Formula & Space group & Case & Functional & Remark & Theoretical band-gap energy [eV] & expt. \\
\hline
BiSbS3 & - & sheet & HSE06@PBE & - & 1.40 & - \\
PbSiGe2 & Pmm2 & +1.6% uniaxial strain along [100], other dimensions held & TPSS & - & 0.00 & - \\
monoclinic NaHfAl₄ & No. 6 & - & GGA-PBE & - & 0.00 & - \\
cubic BaZrO₃ & No. 221 & +1.6% biaxial strain in the (110) plane & SCAN & - & 3.47 & unstrained BaZrO3 (Pm-3m): band gap 4.97 eV (powder, 295 K, diffuse reflectance) \\
HgPbO3 & R32 & -1% biaxial strain in the (0001) plane & GGA-PBEsol & - & 0.00 & - \\
FeGa3 & P42/mnm & +2.4% biaxial strain in the (001) plane, other dimensions held & PBE0 & - & 1.59 & - \\
orthorhombic PbSrSn₂Se₆ & No. 44 & - & HSEsol & - & 0.30 & - \\
tetragonal Mn₆FeNi₇ & No. 123 & -4.5% biaxial strain in the (001) plane & WC & - & 0.00 & - \\
trigonal GaAl₂N₃ & No. 156 & - & HSE06@PBE & - & 4.13 & GaAl2N3 (alloy, P63mc): band gap 4.87 eV (film, optical transmittance and reflectance) \\
sinoite (Si₂N₂O) & - & - & PBE0@PBE & - & 7.36 & - \\
orthorhombic perovskite CdSnO₃ & - & +1.5% uniaxial strain along [010] & r²SCAN & - & 1.51 & unstrained CdSnO3 (Pnma): optical gap 3.0 eV (at an unstated temperature) \\
monoclinic TiSn₃S₄Se₄ & No. 12 & +2% biaxial strain in the (010) plane & r²SCAN & doubtful: the gap is so narrow that the bands may be crossed or inverted & 0.09 & - \\